Within HSE12s, monoclinic Ta4BiS7 [C2/m] (closely spaced dopants) (remark: doubtful: it includes the strain energy of another functional's geometry) is found to have a pair association energy (negative favors association) of -0.039 eV.
a monoclinic Zr2CoNi(100) slab [P2_1/m] (9.8 Å slab) was studied in HSE06, where its work function φ equals 3.8 eV.
Mg8S6TeSe [I-42m] was studied in PET-MAD-S 1.6+D3(BJ) (machine-learned potential), where its K0 equals 55 GPa.
a cubic Ba2OsH6(111) slab [Fm-3m] (9.2 Å slab) was studied in N12-SX, where its calculated bandgap equals 1.9 eV.
Within PBEsol, a tetragonal CsCdAs(100) slab [P4/nmm] (11.5 Å slab) is found to have a surface energy γ of 0.4 J/m^2.
Within PBEsol, a tetragonal Zr2Cu(110) slab [I4/mmm] (11.3 Å slab) is found to have a DOS within ~0.2 eV of EF of 1.019 states/eV per atom.
Within r2SCAN+SOC, a tetragonal YPt3As(100) slab [I4mm] (8.0 Å slab) is found to have a surface energy γ of 1.4 J/m^2.
Within r2SCAN, a Pb-on-Sn substitution in cubic LiScPdSn [F-43m] (1/8 substitution) is found to have a lattice constant a of 6.506 angstrom, a mean distance between the dopant and its 8 nearest neighbours of 2.852 angstrom and a relative change in volume per atom of 0.559 %.
Within HSE12s, a 2D slab of monoclinic W2Mo3S4Se6 [Cm] (2-layer-thick film) is found to have a calculated bandgap of 1.6 eV.
orthorhombic Mo2RhCo5 [Amm2] was studied in PBEsol, where its lattice constant a equals 4.083 angstrom, its lattice parameter b equals 5.151 angstrom and its lattice constant c equals 8.826 angstrom.
monoclinic IrCo3Ni [Cm] was studied in HSEsol, where its net magnetization equals 1.5 Bohr magnetons per atom.
In experiments on PbI2 (R-3m), the band gap is 2.98 eV (film, 1 layer, scanning tunnelling spectroscopy). A sheet of 14H-PbI2 [P3m1] (1 layer) was studied in HSE06, where its calculated lowest direct bandgap equals 3.657 eV.
Within PET-MAD-S 1.6 (machine-learned potential), a tetragonal AuHf(001) slab [P4/nmm] (18.8 Å slab) is found to have a surface energy γ of 2.7 J/m^2.
Within rVV10, a W-on-Si substitution in orthorhombic SiSe2 [Ibam] (1/16 substitution) is found to have a substitution energy of 2.1 eV.
Within MACE-MPA-0 (machine-learned potential), Sc4InAl3N8 [R3m] is found to have an elastic stiffness c44 of 129.0 GPa and a VRH Poisson's ratio of 0.234.
Within SevenNet-l3i5 (machine-learned potential), an ilmenite-type ZnGeO3(10-11) slab (12.4 Å slab) is found to have a surface energy γ of 1.1 J/m^2.